DFT results

F3 Li1 Mn1 (Pm-3m) / DFT-PBEsol / largest spin moment on one atom 4.030 μB
Mn1 O3 Zr1 (R-3), -0.8% uniaxial strain along [1-100] / DFT-PBE / largest spin moment on one atom 4.396 μB
As2 Co4 Lu1 (Pmn2$_{1}$) / DFT-PBE / largest spin moment on one atom 0.790 μB
Al1 Cr4 Cu1 S8 (F-43m) / DFT (LDA) / largest spin moment on one atom 2.649 μB; vs lab value: ordered moment = 2.2 μB (for Cr, 2 K, powder neutron diffraction)
Na2CoGe2O6 (Fdd2) / PBE+U / largest spin moment on one atom 2.680 μB
F3 Li1 O1 V1 (P2$_{1}$) / PBE+U / largest spin moment on one atom 1.080 μB
Cl6 Co1 Cr1, two-dimensional structure / DFT-PBEsol / largest spin moment on one atom 2.627 μB
Cl6 K3 Mn1 Na1 (R-3c), spins ferromagnetic / PBE+U / largest spin moment on one atom 4.584 μB
Cs2 Mn1 Te2 (Ibam) / DFT-PBEsol / largest spin moment on one atom 4.073 μB
Co3 O9 P2 (I4cm) / PBE+U / largest spin moment on one atom 2.820 μB
Mg1 O6 Re1 Sr2 (Fm-3m), at 20 GPa / DFT-PBE (remark: doubtful) / largest spin moment on one atom 0.001 μB
BiMn2SbO6 (R3), spins ferromagnetic / PBE+U / largest spin moment on one atom 4.042 μB
Br4 Co1 Ni1, two-dimensional structure, +0.75% biaxial strain in its plane / DFT-PBE / largest spin moment on one atom 2.416 μB / energy relative to the unstrained cell 0.667 meV/atom / mean in-plane stress, positive in tension 0.390 N/m
Al3 C2 Mn4 (P4/mmm) / DFT-PBE / largest spin moment on one atom 0.660 μB
MnPS3 (C2/m), +2.25% uniaxial strain along [010] / DFT (LDA) / largest spin moment on one atom 4.345 μB; vs lab value: unstrained MnPS3 (C2/m): ordered moment = 4.43 μB (for Mn, by neutron diffraction)
Ba5V3Cr2O15 (Cm) / DFT-r2SCAN / largest spin moment on one atom 2.720 μB
NbV2MoO6 (R3) / DFT-PBE (remark: doubtful) / largest spin moment on one atom 1.578 μB
K2NaFeF6 (Fm-3m) / DFT-PBE / largest spin moment on one atom 4.155 μB
F6 Ni2 Rb1 (C2/c) / PBE+U / largest spin moment on one atom 2.310 μB
Cu5 Gd1 Pt1 (Pnma) / PBE+U / largest spin moment on one atom 6.910 μB
F9 K3 Mg1 Ni2 (P4/mmm) / DFT-r2SCAN / largest spin moment on one atom 1.780 μB
Cu1 Mg1 O2 (Pmn2$_{1}$) / DFT-HSE06 / largest spin moment on one atom 0.774 μB
MnO2 (Pnnm) / HSE03 / largest spin moment on one atom 2.835 μB; vs lab value: MnO2 (rutile, P42/mnm): ordered moment = 2.34 μB (for Mn, neutron scattering)
Ge2 S5 Sb1 V1 (P3m1) / DFT (LDA) / largest spin moment on one atom 2.026 μB